First-principles data

formula & symmetry & case & functional & remark & result & expt. \\
\hline
zinc-blende ZnO & - & +4.5% strain applied along the [001] axis & DFT (PBEsol) & - & lowest optical phonon frequency at Γ (imaginary shown as negative) 368.9 cm⁻¹; average κ$_L$ at 300 K 48.77 W/(m K); lattice thermal conductivity perpendicular to the c axis at 300 K 47.34 W/(m K); c-axis component of the lattice thermal conductivity tensor at 300 K 51.65 W/(m K); average κ$_L$ at 300 K (isotopically pure) 54.24 W/(m K) & unstrained ZnO (P63mc): thermal conductivity 0.6 W/(cm K), thermal conductivity 54 W/(m K) (single crystal, along c, 300 K); unstrained ZnO (wurtzite, P63mc): thermal conductivity 60 W/(m K) (in the basal plane) \\
rock-salt ZrC & - & +2% strain applied along the [111] axis & DFT-LDA & - & calculated VBM–CBM gap 0.0 eV & - \\
NbPt$_3$ & P4/mmm & - & PET-MAD-S 1.6 (machine-learned potential) & - & mean atomic volume 16 Å^3/atom & NbPt3 (P21/m): volume 15.35 Å³/atom (diffraction) \\
CaNb2Pt2 & I4/mmm & - & DFT (PBEsol) & - & bulk modulus K 130 GPa & - \\
Ti$_4$Ni$_4$In$_2$BiSb & I$\bar{4}$ & - & PET-OMat-S+D3(BJ) (machine-learned potential) & without LO-TO splitting & highest phonon wavenumber at q = 0 (without LO–TO splitting) 271 cm⁻¹ & - \\
L12 Pt$_3$Ga & - & - & PET-MAD-S 1.6 (machine-learned potential) & - & lowest optical phonon frequency at Γ (imaginary shown as negative) 96.15 cm⁻¹ & - \\
hexagonal CrSi$_2$ & - & - & PBEsol+SOC & - & calculated VBM–CBM gap 0.3 eV & band gap 0.3 eV (approximate) \\
ordered Mo$_{0.5}$W$_{0.5}$TiSiGe$_3$ & C2 & - & rev-vdW-DF2 & - & D(E) averaged from about 0.4 eV below to about 0.4 eV above E$_F$ 0.461 states/eV per atom & - \\
CdZn4Te4S & I-4 & - & DFT-LDA & - & calculated VBM–CBM gap 1.2 eV & - \\
SnPb$_3$C$_2$Ge$_2$ & Pmm2 & under biaxial strain of +0.8% in the (001) plane & DFT (PBEsol) & - & mean atomic volume 24 Å^3/atom & - \\
BaPd$_2$Ga & R$\bar{3}$m & - & SevenNet-l3i5 (machine-learned potential) & - & bulk modulus K 58 GPa & - \\
W$_2$Nb$_2$CN$_3$ & Amm2 & in the unit cell of Ta$_2$Nb$_2$CN$_3$ & r2SCAN meta-GGA & - & D(E) averaged from about 0.2 eV below to about 0.2 eV above E$_F$ 0.270 states/eV per atom & - \\
K₂NaSc₃Se₆ & Cm, #8 & - & DFT-LDA & - & mean atomic volume 24 Å^3/atom & - \\
ZnGeN$_2$ & R3m & - & DFT (PBEsol) & - & bulk modulus K 163 GPa & - \\
Ag$_2$Zn$_3$ & P$\bar{3}$m1 & - & r2SCAN+SOC & - & mean atomic volume 17 Å^3/atom & - \\
HfRuIr$_6$ & P4/mmm & - & DFT (PBEsol) & - & mean atomic volume 15 Å^3/atom & - \\